{"formula": "Mg MOF-74 with Mn on 3 of six sites and Cl on its rings", "xc": "PBE-D3", "binding of PH3 [kJ/mol]": 71.9, "density [g/cm³]": 1.24, "largest sphere that passes [Å]": 8.5}
{"formula": "TlNbOCl4", "sg": "C2", "xc": "r2SCAN+rVV10", "net moment [μB/atom]": 0.0}
{"formula": "InSnF3", "sg": "R3c", "xc": "optB86b-vdW", "density [g/cm³]": 4.93}
{"formula": "NiPtGe", "sg": "P4/nmm", "xc": "r2SCAN", "density [g/cm³]": 13.31, "cohesive energy [eV/atom]": 5.11, "states at Fermi level [per eV per atom]": 0.13}
{"formula": "NiAsSe", "sg": "P213", "xc": "r2SCAN", "volume [Å³/atom]": 17, "expt.": "volume = 16.66 Å³/atom (diffraction)"}
{"formula": "Li8HgCd3Cl16", "sg": "P2/m", "xc": "r2SCAN+rVV10", "calculated least direct gap [eV]": 1.31}
{"formula": "CsLaSeS", "sg": "P3m1", "case": "(11-20) surface", "xc": "r2SCAN+rVV10", "surface energy [J/m2]": 0.7}
{"formula": "LAU-type SiGeO4 with 12 CF2 bridges", "xc": "PBE-D3", "stiffness under even strain [GPa]": 27.9, "static permittivity": 4.61, "density [g/cm³]": 2.70}
{"formula": "TiNb6S8", "sg": "P2/m", "xc": "a learned potential, on a structure that the potential relaxed and DFT didn't", "volume by a learned potential, on a structure that it relaxed and DFT didn't [Å³ per atom]": 16.01, "formation energy by a learned potential, on a structure that it relaxed and DFT didn't [eV per atom]": -1.253, "energy above rivals by a learned potential, on a structure that it relaxed and DFT didn't [meV per atom]": 20}
{"formula": "LaSiI", "sg": "P-3m1", "xc": "r2SCAN+rVV10", "density [g/cm³]": 5.34, "energy above competing phases [meV/atom]": -23, "cohesive energy [eV/atom]": 4.78, "states at Fermi level [per eV per atom]": 0.29}
{"formula": "BaAgAs", "sg": "P4/nmm", "xc": "r2SCAN+rVV10", "energy of formation [eV/atom]": -0.8}
{"formula": "ScNi2Si2", "sg": "I4/mmm", "xc": "r2SCAN", "volume [Å³/atom]": 14}